Computed values

Experimentally, NiTiO3 (R-3) has a volume of 10.11 Å³/atom (diffraction). r2SCAN meta-GGA gives NiTiO3 (C2/m) an average volume per atom of 11.1 Å³ per atom.

r2SCAN meta-GGA gives AlBe2CuMg4Te20Zn12 (I-4, No. 82) an average volume per atom of 28.8 Å³ per atom.

r2SCAN+rVV10 predicts that BeCd2Te3 (Cmc21, No. 36) has an average volume per atom of 29.9 Å³ per atom.

r2SCAN+rVV10 predicts that As2InLi5Te (I-4m2, No. 119) has an average volume per atom of 20.4 Å³ per atom.

r2SCAN meta-GGA gives LuB3C3 (P63/mcm) an average volume per atom of 10.9 Å³ per atom.

r2SCAN meta-GGA gives C4Li2N2Ta2Zr3 (P-3m1, No. 164) an average volume per atom of 11.4 Å³ per atom.

r2SCAN meta-GGA gives Ba3O7Te2 (P2/c, No. 13) an average volume per atom of 20.5 Å³ per atom.

r2SCAN+rVV10 gives C2N4Na5 (C2/m, No. 12) an average volume per atom of 14.5 Å³ per atom.

r2SCAN meta-GGA predicts that AgNb2O6 (Pbcn, No. 60) has an average volume per atom of 12.4 Å³ per atom.

r2SCAN meta-GGA gives CdGe6HgIn6O28Sb2 (C2/m, No. 12) an average volume per atom of 11.0 Å³ per atom.

HSE06 hybrid DFT gives ordered In0.5Al0.5Sb (I-42d, No. 122) an average volume per atom of 32.0 Å³ per atom.

r2SCAN meta-GGA gives Ga2HfO5 (Cmcm, No. 63) an average volume per atom of 12.0 Å³ per atom.

r2SCAN+rVV10 gives SiBAsO6 (P21) an average volume per atom of 11.9 Å³ per atom.

r2SCAN meta-GGA predicts that BiCoNi4Sb4 (Cmcm, No. 63) has an average volume per atom of 17.5 Å³ per atom.

r2SCAN+rVV10 predicts that HfK2O8P2 (P-3, No. 147) has an average volume per atom of 15.6 Å³ per atom.

r2SCAN+rVV10 gives NbSiSe3 (R-3) an average volume per atom of 23.1 Å³ per atom.

r2SCAN meta-GGA gives NbRe5N3 (P63mc) an average volume per atom of 11.6 Å³ per atom.

r2SCAN meta-GGA predicts that C2Na6O7 (R-3, No. 148) has an average volume per atom of 13.1 Å³ per atom.

r2SCANh gives AuIn15Mo8O48 (Cm, No. 8) an average volume per atom of 12.2 Å³ per atom.

r2SCAN meta-GGA predicts that As4Ge3Ir4Pt4Rb4Si (P4mm, No. 99) has an average volume per atom of 23.3 Å³ per atom.

When AuF12P2Sb (P21/c) is measured, the volume is 18.64 Å³/atom (diffraction). HSE06+D3 gives AuF12P2Sb (Cmce, No. 64) an average volume per atom of 16.2 Å³ per atom.

In experiments on Fe2N (P-31m), the volume is 9.75 Å³/atom (diffraction). r2SCAN meta-GGA gives Fe2N (P-1, No. 2) an average volume per atom of 10.2 Å³ per atom.

r2SCAN meta-GGA gives AlCsO4Sn (P21, No. 4) an average volume per atom of 18.7 Å³ per atom.

r2SCAN meta-GGA gives CaLuS6ScZr (C2, No. 5) an average volume per atom of 24.2 Å³ per atom.